Simulation summary

Formula, Symmetry, Theory, Remark, Mean atomic volume [A^3/atom], lab value
trigonal TiO2, "P3121, #152", DFT (PBEsol), -, 19.7, TiO2 (P42/mnm): volume = 10.41 Å³/atom (diffraction)
griceite (LiF), -, r2SCAN+rVV10, -, 7.8, volume = 8.17 Å³/atom (diffraction)
monoclinic Hg3CdSeTe3, "Cm, #8", PET-OMat-S+D3(BJ) (machine-learned potential), -, 33.5, -
trigonal Ni2MgO3, "P-3m1, #164", DFT (PBEsol), -, 8.8, -
trigonal Ru9Nb2Ta, "P-3m1, #164", DFT (PBEsol), -, 14.3, -
monoclinic Ni2FeCo3P4, "Pm, #6", DFT (PBE), -, 11.7, -
hexagonal Y3LiS3Te2, "P-62m, #189", DFT-LDA, -, 36.5, -
monoclinic Cd3ZnSe2STe, "Pm, #6", PET-MAD-S 1.6 (machine-learned potential), -, 27.7, -
trigonal NbLiO3, -, PET-MAD-S 1.6 (machine-learned potential), -, 10.5, "volume = 10.61 Å³/atom (293 K, diffraction)"
tetragonal ZnBeO2, "I-42d, #122", PET-MAD-S 1.6 (machine-learned potential), -, 9.0, -
GeSiC2, R3m, DFT (PBEsol), -, 11.6, -
trigonal CuAuInSb, "P3m1, #156", PET-OMat-S (machine-learned potential), -, 21.2, -
monoclinic SnGeSb2Te5, "Cm, #8", DFT (PBE), -, 33.4, -
ZrTi2TaVN5, Imm2, AM05, doubtful, 10.0, -
monoclinic Bi3SbTe6, "Cm, #8", PBE+D4, -, 33.5, -
SnSi2O6, C2, rigid-ion Morse (force field), doubtful: it relaxed to a cell whose proportions differ from the given one's by over 8%, 14.8, -
cubic ZnCo5O8, "F-43m, #216", MACE-MPA-0 (machine-learned potential), -, 10.0, -
geikielite (TiMgO3), "R-3, #148", rigid-ion Morse (force field), -, 10.6, volume = 10.26 Å³/atom (diffraction)
tetragonal LaGeSi, "I-4m2, #119", DFT (PBE), -, 23.1, -
monoclinic Mg3CdTe4, "Pm, #6", r2SCAN+D3(BJ), -, 33.6, -
cubic ZnO, "F-43m, #216", DFT (r2SCAN), -, 11.9, "ZnO (P63mc): volume = 11.90 Å³/atom (293 K, diffraction)"
hexagonal SnCoTh, "P-62m, #189", DFT (PBEsol), -, 20.4, -
monoclinic In3AlHg2Se8, "C2, #5", PET-OMAD-S (machine-learned potential), -, 27.7, -
cubic SnRb2Br6, -, DFT (PBE), -, 36.9, -